DFT results

When 2H-BaNiO3 (space group P63/mmc) is calculated with r2SCAN, harmonic, the min ω_opt(Γ) (r2SCAN, < 0 if imaginary) is 32 cm^-1, the maximum Γ-point phonon frequency ω_max (r²SCAN, no non-analytic term correction) is 648 cm^-1, the softest cell-doubling zone-boundary phonon in r2SCAN (imaginary frequencies given as negative) is -19 cm^-1, the r2SCAN most negative phonon frequency (0 if no imaginary modes) is -19 cm^-1 and the max. phonon freq. (r2SCAN) is 660 cm^-1. We ran r2SCAN+rVV10, harmonic on tetragonal O20 Sb1 V7 (space group P4/n, tetragonal) and found that its min ω_opt(Γ) (r2SCAN, < 0 if imaginary) is 54 cm^-1, its maximum Γ-point phonon frequency ω_max (r²SCAN, no non-analytic term correction) is 1047 cm^-1, its softest cell-doubling zone-boundary phonon in r2SCAN (imaginary frequencies given as negative) is 27 cm^-1, its r2SCAN most negative phonon frequency (0 if no imaginary modes) is 0 cm^-1, its max. phonon freq. (r2SCAN) is 1047 cm^-1 and its avg. phonon freq. (DFT, r2SCAN) is 408 cm^-1. We ran r2SCAN+rVV10, harmonic on orthorhombic Ga5 P3 Se3 (space group Pmc2₁, orthorhombic) and found that its min ω_opt(Γ) (r2SCAN, < 0 if imaginary) is 57 cm^-1, its maximum Γ-point phonon frequency ω_max (r²SCAN, no non-analytic term correction) is 386 cm^-1, its softest cell-doubling zone-boundary phonon in r2SCAN (imaginary frequencies given as negative) is 29 cm^-1, its r2SCAN most negative phonon frequency (0 if no imaginary modes) is 0 cm^-1, its max. phonon freq. (r2SCAN) is 393 cm^-1 and its avg. phonon freq. (DFT, r2SCAN) is 210 cm^-1. We ran r2SCAN+rVV10, harmonic on orthorhombic C1 F8 S1 (space group Cmc2₁, orthorhombic) (remark: relaxed again into space group P2_1, with a volume 15% smaller than its try's) and found that its min ω_opt(Γ) (r2SCAN, < 0 if imaginary) is 20 cm^-1, its maximum Γ-point phonon frequency ω_max (r²SCAN, no non-analytic term correction) is 1279 cm^-1, its softest cell-doubling zone-boundary phonon in r2SCAN (imaginary frequencies given as negative) is -38 cm^-1, its r2SCAN most negative phonon frequency (0 if no imaginary modes) is -38 cm^-1 and its max. phonon freq. (r2SCAN) is 1281 cm^-1. When rhombohedral Ca3 Co2 O6 (space group R3̄c, rhombohedral) is calculated with r2SCAN, harmonic, the min ω_opt(Γ) (r2SCAN, < 0 if imaginary) is 78 cm^-1, the maximum Γ-point phonon frequency ω_max (r²SCAN, no non-analytic term correction) is 657 cm^-1, the softest cell-doubling zone-boundary phonon in r2SCAN (imaginary frequencies given as negative) is 29 cm^-1, the r2SCAN most negative phonon frequency (0 if no imaginary modes) is 0 cm^-1, the max. phonon freq. (r2SCAN) is 657 cm^-1 and the avg. phonon freq. (DFT, r2SCAN) is 332 cm^-1. We ran r2SCAN, harmonic on Co5CdIn10 (space group P2/m) and found that its min ω_opt(Γ) (r2SCAN, < 0 if imaginary) is 27 cm^-1, its maximum Γ-point phonon frequency ω_max (r²SCAN, no non-analytic term correction) is 257 cm^-1, its softest cell-doubling zone-boundary phonon in r2SCAN (imaginary frequencies given as negative) is -106 cm^-1, its r2SCAN most negative phonon frequency (0 if no imaginary modes) is -106 cm^-1 and its max. phonon freq. (r2SCAN) is 264 cm^-1. We ran r2SCAN, harmonic on trigonal C6 Cu3 Ge2 Li4 (space group P321, trigonal) and found that its min ω_opt(Γ) (r2SCAN, < 0 if imaginary) is 17 cm^-1, its maximum Γ-point phonon frequency ω_max (r²SCAN, no non-analytic term correction) is 1591 cm^-1, its softest cell-doubling zone-boundary phonon in r2SCAN (imaginary frequencies given as negative) is 7 cm^-1, its r2SCAN most negative phonon frequency (0 if no imaginary modes) is 0 cm^-1, its max. phonon freq. (r2SCAN) is 1621 cm^-1 and its avg. phonon freq. (DFT, r2SCAN) is 494 cm^-1. When tetragonal Ba2 Nb1 O4 (space group P4/mmm, tetragonal) is calculated with r2SCAN, harmonic, the min ω_opt(Γ) (r2SCAN, < 0 if imaginary) is 47 cm^-1, the maximum Γ-point phonon frequency ω_max (r²SCAN, no non-analytic term correction) is 539 cm^-1, the softest cell-doubling zone-boundary phonon in r2SCAN (imaginary frequencies given as negative) is 28 cm^-1, the r2SCAN most negative phonon frequency (0 if no imaginary modes) is 0 cm^-1, the max. phonon freq. (r2SCAN) is 677 cm^-1 and the avg. phonon freq. (DFT, r2SCAN) is 267 cm^-1. When Hf10CuGa2Sb5 (space group Cm) (element: Sb) is calculated with r2SCAN+rVV10, harmonic, the min ω_opt(Γ) (r2SCAN, < 0 if imaginary) is 54 cm^-1, the maximum Γ-point phonon frequency ω_max (r²SCAN, no non-analytic term correction) is 238 cm^-1, the softest cell-doubling zone-boundary phonon in r2SCAN (imaginary frequencies given as negative) is 45 cm^-1, the r2SCAN most negative phonon frequency (0 if no imaginary modes) is 0 cm^-1, the max. phonon freq. (r2SCAN) is 240 cm^-1 and the avg. phonon freq. (DFT, r2SCAN) is 136 cm^-1. When tetragonal Al1 Ga1 Mg1 O4 (space group P4₁22, tetragonal) is calculated with r2SCAN, harmonic, the min ω_opt(Γ) (r2SCAN, < 0 if imaginary) is 169 cm^-1, the maximum Γ-point phonon frequency ω_max (r²SCAN, no non-analytic term correction) is 762 cm^-1, the softest cell-doubling zone-boundary phonon in r2SCAN (imaginary frequencies given as negative) is 111 cm^-1, the r2SCAN most negative phonon frequency (0 if no imaginary modes) is 0 cm^-1, the max. phonon freq. (r2SCAN) is 808 cm^-1 and the avg. phonon freq. (DFT, r2SCAN) is 443 cm^-1. When triclinic Cs2 Mg1 Mo4 O16 Ti1 (space group P1̄, triclinic) is calculated with r2SCAN, harmonic, the min ω_opt(Γ) (r2SCAN, < 0 if imaginary) is 42 cm^-1, the maximum Γ-point phonon frequency ω_max (r²SCAN, no non-analytic term correction) is 994 cm^-1, the softest cell-doubling zone-boundary phonon in r2SCAN (imaginary frequencies given as negative) is 30 cm^-1, the r2SCAN most negative phonon frequency (0 if no imaginary modes) is 0 cm^-1, the max. phonon freq. (r2SCAN) is 996 cm^-1 and the avg. phonon freq. (DFT, r2SCAN) is 363 cm^-1. When hexagonal KF (potassium fluoride) (space group P6₃/mmc, hexagonal) is calculated with r2SCAN, harmonic, the min ω_opt(Γ) (r2SCAN, < 0 if imaginary) is 117 cm^-1, the maximum Γ-point phonon frequency ω_max (r²SCAN, no non-analytic term correction) is 288 cm^-1, the softest cell-doubling zone-boundary phonon in r2SCAN (imaginary frequencies given as negative) is 70 cm^-1, the r2SCAN most negative phonon frequency (0 if no imaginary modes) is 0 cm^-1, the max. phonon freq. (r2SCAN) is 336 cm^-1 and the avg. phonon freq. (DFT, r2SCAN) is 168 cm^-1. As measured, KF (Fm-3m) has a highest zone-centre phonon of 185.8 cm⁻¹. We ran r2SCAN, harmonic on Al4Si3O12 (space group I-42d) and found that its min ω_opt(Γ) (r2SCAN, < 0 if imaginary) is 193 cm^-1, its maximum Γ-point phonon frequency ω_max (r²SCAN, no non-analytic term correction) is 1015 cm^-1, its softest cell-doubling zone-boundary phonon in r2SCAN (imaginary frequencies given as negative) is 114 cm^-1, its r2SCAN most negative phonon frequency (0 if no imaginary modes) is 0 cm^-1, its max. phonon freq. (r2SCAN) is 1074 cm^-1 and its avg. phonon freq. (DFT, r2SCAN) is 535 cm^-1. When Sc2Ir2GeSi (space group Pmc21) (element: Ge) is calculated with r2SCAN, harmonic, the min ω_opt(Γ) (r2SCAN, < 0 if imaginary) is 92 cm^-1, the maximum Γ-point phonon frequency ω_max (r²SCAN, no non-analytic term correction) is 403 cm^-1, the softest cell-doubling zone-boundary phonon in r2SCAN (imaginary frequencies given as negative) is 62 cm^-1, the r2SCAN most negative phonon frequency (0 if no imaginary modes) is 0 cm^-1, the max. phonon freq. (r2SCAN) is 426 cm^-1 and the avg. phonon freq. (DFT, r2SCAN) is 204 cm^-1. We ran r2SCAN, harmonic on hexagonal RuB (ruthenium monoboride) (space group P6̄m2, hexagonal) and found that its min ω_opt(Γ) (r2SCAN, < 0 if imaginary) is 533 cm^-1, its maximum Γ-point phonon frequency ω_max (r²SCAN, no non-analytic term correction) is 544 cm^-1, its softest cell-doubling zone-boundary phonon in r2SCAN (imaginary frequencies given as negative) is 167 cm^-1, its r2SCAN most negative phonon frequency (0 if no imaginary modes) is 0 cm^-1, its max. phonon freq. (r2SCAN) is 718 cm^-1 and its avg. phonon freq. (DFT, r2SCAN) is 390 cm^-1. When rhombohedral Br6 Ge1 Na2 Sn1 (space group R3, rhombohedral) is calculated with r2SCAN+rVV10, harmonic, the min ω_opt(Γ) (r2SCAN, < 0 if imaginary) is 27 cm^-1, the maximum Γ-point phonon frequency ω_max (r²SCAN, no non-analytic term correction) is 201 cm^-1, the softest cell-doubling zone-boundary phonon in r2SCAN (imaginary frequencies given as negative) is 12 cm^-1, the r2SCAN most negative phonon frequency (0 if no imaginary modes) is 0 cm^-1, the max. phonon freq. (r2SCAN) is 214 cm^-1 and the avg. phonon freq. (DFT, r2SCAN) is 101 cm^-1. We ran r2SCAN, harmonic on monoclinic Ni1 P4 Pt1 (space group P2₁/c, monoclinic) (element: Pt) and found that its min ω_opt(Γ) (r2SCAN, < 0 if imaginary) is 126 cm^-1, its maximum Γ-point phonon frequency ω_max (r²SCAN, no non-analytic term correction) is 514 cm^-1, its softest cell-doubling zone-boundary phonon in r2SCAN (imaginary frequencies given as negative) is 90 cm^-1, its r2SCAN most negative phonon frequency (0 if no imaginary modes) is 0 cm^-1, its max. phonon freq. (r2SCAN) is 531 cm^-1 and its avg. phonon freq. (DFT, r2SCAN) is 303 cm^-1. We ran r2SCAN+rVV10, harmonic on trigonal SiTe₂ (silicon ditelluride) (space group P3̄m1, trigonal) and found that its min ω_opt(Γ) (r2SCAN, < 0 if imaginary) is 82 cm^-1, its maximum Γ-point phonon frequency ω_max (r²SCAN, no non-analytic term correction) is 327 cm^-1, its softest cell-doubling zone-boundary phonon in r2SCAN (imaginary frequencies given as negative) is 20 cm^-1, its largest imaginary phonon frequency from dispersion-corrected r2SCAN (given as negative, 0 if none) is 0 cm^-1, its max. phonon freq. (r2SCAN) is 332 cm^-1 and its avg. phonon freq. (DFT, r2SCAN) is 145 cm^-1. We ran harmonic phonons (r2SCAN, with PBEsol's Born charges) on Ba6Gd2Te3O18 (space group Immm) and found that its min ω_opt(Γ) (r2SCAN, < 0 if imaginary) is 26 cm^-1, its maximum Γ-point phonon frequency ω_max (r²SCAN, no non-analytic term correction) is 763 cm^-1, its softest cell-doubling zone-boundary phonon in r2SCAN (imaginary frequencies given as negative) is 43 cm^-1, its r2SCAN most negative phonon frequency (0 if no imaginary modes) is 0 cm^-1, its max. phonon freq. (r2SCAN) is 766 cm^-1 and its avg. phonon freq. (DFT, r2SCAN) is 302 cm^-1. We ran r2SCAN, harmonic on hexagonal Ca₂SnO₄ (dicalcium stannate) (space group P6̄2m, hexagonal) and found that its min ω_opt(Γ) (r2SCAN, < 0 if imaginary) is 95 cm^-1, its maximum Γ-point phonon frequency ω_max (r²SCAN, no non-analytic term correction) is 655 cm^-1, its softest cell-doubling zone-boundary phonon in r2SCAN (imaginary frequencies given as negative) is 64 cm^-1, its r2SCAN most negative phonon frequency (0 if no imaginary modes) is 0 cm^-1, its max. phonon freq. (r2SCAN) is 670 cm^-1 and its avg. phonon freq. (DFT, r2SCAN) is 325 cm^-1. We ran r2SCAN, harmonic on rhombohedral B2 O6 Sr1 Ti1 (space group R3̄, rhombohedral) and found that its min ω_opt(Γ) (r2SCAN, < 0 if imaginary) is 126 cm^-1, its maximum Γ-point phonon frequency ω_max (r²SCAN, no non-analytic term correction) is 1230 cm^-1, its softest cell-doubling zone-boundary phonon in r2SCAN (imaginary frequencies given as negative) is 54 cm^-1, its r2SCAN most negative phonon frequency (0 if no imaginary modes) is 0 cm^-1, its max. phonon freq. (r2SCAN) is 1401 cm^-1 and its avg. phonon freq. (DFT, r2SCAN) is 517 cm^-1. We ran r2SCAN, harmonic on rhombohedral LiVO₃ (lithium metavanadate) (space group R3c, rhombohedral) and found that its min ω_opt(Γ) (r2SCAN, < 0 if imaginary) is 184 cm^-1, its maximum Γ-point phonon frequency ω_max (r²SCAN, no non-analytic term correction) is 917 cm^-1, its softest cell-doubling zone-boundary phonon in r2SCAN (imaginary frequencies given as negative) is 124 cm^-1, its r2SCAN most negative phonon frequency (0 if no imaginary modes) is 0 cm^-1, its max. phonon freq. (r2SCAN) is 930 cm^-1 and its avg. phonon freq. (DFT, r2SCAN) is 412 cm^-1. When Mg2Ni4SnSb (space group P4/mmm) is calculated with r2SCAN, harmonic, the min ω_opt(Γ) (r2SCAN, < 0 if imaginary) is 66 cm^-1, the maximum Γ-point phonon frequency ω_max (r²SCAN, no non-analytic term correction) is 294 cm^-1, the softest cell-doubling zone-boundary phonon in r2SCAN (imaginary frequencies given as negative) is 47 cm^-1, the r2SCAN most negative phonon frequency (0 if no imaginary modes) is 0 cm^-1, the max. phonon freq. (r2SCAN) is 296 cm^-1 and the avg. phonon freq. (DFT, r2SCAN) is 165 cm^-1. When cubic Al1 B1 Sc3 (space group Pm3̄m, cubic) is calculated with r2SCAN, harmonic, the min ω_opt(Γ) (r2SCAN, < 0 if imaginary) is 143 cm^-1, the maximum Γ-point phonon frequency ω_max (r²SCAN, no non-analytic term correction) is 463 cm^-1, the softest cell-doubling zone-boundary phonon in r2SCAN (imaginary frequencies given as negative) is 63 cm^-1, the r2SCAN most negative phonon frequency (0 if no imaginary modes) is 0 cm^-1, the max. phonon freq. (r2SCAN) is 528 cm^-1 and the avg. phonon freq. (DFT, r2SCAN) is 235 cm^-1. When cubic B₂O₃ (diboron trioxide) (space group I2₁3, cubic) (at: H) is calculated with r2SCAN, harmonic, the min ω_opt(Γ) (r2SCAN, < 0 if imaginary) is 36 cm^-1, the maximum Γ-point phonon frequency ω_max (r²SCAN, no non-analytic term correction) is 1552 cm^-1, the softest cell-doubling zone-boundary phonon in r2SCAN (imaginary frequencies given as negative) is 5 cm^-1, the r2SCAN most negative phonon frequency (0 if no imaginary modes) is 0 cm^-1, the max. phonon freq. (r2SCAN) is 1579 cm^-1 and the avg. phonon freq. (DFT, r2SCAN) is 716 cm^-1. We ran r2SCAN+rVV10, harmonic on tetragonal Cu2 Si1 Sr1 Te4 (space group I4̄2m, tetragonal) (element: Cu) and found that its min ω_opt(Γ) (r2SCAN, < 0 if imaginary) is 21 cm^-1, its maximum Γ-point phonon frequency ω_max (r²SCAN, no non-analytic term correction) is 361 cm^-1, its softest cell-doubling zone-boundary phonon in r2SCAN (imaginary frequencies given as negative) is 29 cm^-1, its r2SCAN most negative phonon frequency (0 if no imaginary modes) is 0 cm^-1, its max. phonon freq. (r2SCAN) is 374 cm^-1 and its avg. phonon freq. (DFT, r2SCAN) is 125 cm^-1. When hexagonal Ga1 Pt1 (space group P6₃/mmc, hexagonal) (at: M) is calculated with r2SCAN, harmonic, the min ω_opt(Γ) (r2SCAN, < 0 if imaginary) is 95 cm^-1, the maximum Γ-point phonon frequency ω_max (r²SCAN, no non-analytic term correction) is 191 cm^-1, the softest cell-doubling zone-boundary phonon in r2SCAN (imaginary frequencies given as negative) is -27 cm^-1, the r2SCAN most negative phonon frequency (0 if no imaginary modes) is -27 cm^-1, the max. phonon freq. (r2SCAN) is 221 cm^-1 and the r2SCAN minimum phonon frequency at M (imaginary modes shown as negative) is -27 cm^-1. When orthorhombic O4 Pt1 Zr1 (space group Cmmm, orthorhombic) is calculated with r2SCAN, harmonic, the min ω_opt(Γ) (r2SCAN, < 0 if imaginary) is 117 cm^-1, the maximum Γ-point phonon frequency ω_max (r²SCAN, no non-analytic term correction) is 783 cm^-1, the softest cell-doubling zone-boundary phonon in r2SCAN (imaginary frequencies given as negative) is -91 cm^-1, the r2SCAN most negative phonon frequency (0 if no imaginary modes) is -91 cm^-1 and the max. phonon freq. (r2SCAN) is 799 cm^-1. We ran harmonic phonons (r2SCAN, with PBEsol+U's Born charges) on dinickel orthosilicate spinel and found that its min ω_opt(Γ) (r2SCAN, < 0 if imaginary) is 170 cm^-1, its maximum Γ-point phonon frequency ω_max (r²SCAN, no non-analytic term correction) is 831 cm^-1, its softest cell-doubling zone-boundary phonon in r2SCAN (imaginary frequencies given as negative) is 140 cm^-1, its r2SCAN most negative phonon frequency (0 if no imaginary modes) is 0 cm^-1, its max. phonon freq. (r2SCAN) is 933 cm^-1 and its avg. phonon freq. (DFT, r2SCAN) is 436 cm^-1. In the lab, it shows a highest zone-centre phonon of 848 cm⁻¹ (Raman). We ran r2SCAN, harmonic on Co3Mn10N13 (space group C2/m) and found that its min ω_opt(Γ) (r2SCAN, < 0 if imaginary) is 86 cm^-1, its maximum Γ-point phonon frequency ω_max (r²SCAN, no non-analytic term correction) is 493 cm^-1, its softest cell-doubling zone-boundary phonon in r2SCAN (imaginary frequencies given as negative) is 45 cm^-1, its r2SCAN most negative phonon frequency (0 if no imaginary modes) is 0 cm^-1, its max. phonon freq. (r2SCAN) is 539 cm^-1 and its avg. phonon freq. (DFT, r2SCAN) is 322 cm^-1. We ran r2SCAN, harmonic on RbNiN2 (space group P4/mmm) and found that its min ω_opt(Γ) (r2SCAN, < 0 if imaginary) is 58 cm^-1, its maximum Γ-point phonon frequency ω_max (r²SCAN, no non-analytic term correction) is 1793 cm^-1, its softest cell-doubling zone-boundary phonon in r2SCAN (imaginary frequencies given as negative) is 32 cm^-1, its r2SCAN most negative phonon frequency (0 if no imaginary modes) is 0 cm^-1, its max. phonon freq. (r2SCAN) is 1793 cm^-1 and its avg. phonon freq. (DFT, r2SCAN) is 372 cm^-1. We ran r2SCAN+rVV10, harmonic on hexagonal Ba1 Na1 P1 (space group P6̄2m, hexagonal) (element: Ba) and found that its min ω_opt(Γ) (r2SCAN, < 0 if imaginary) is 70 cm^-1, its maximum Γ-point phonon frequency ω_max (r²SCAN, no non-analytic term correction) is 215 cm^-1, its softest cell-doubling zone-boundary phonon in r2SCAN (imaginary frequencies given as negative) is 47 cm^-1, its r2SCAN most negative phonon frequency (0 if no imaginary modes) is 0 cm^-1, its max. phonon freq. (r2SCAN) is 263 cm^-1 and its avg. phonon freq. (DFT, r2SCAN) is 141 cm^-1.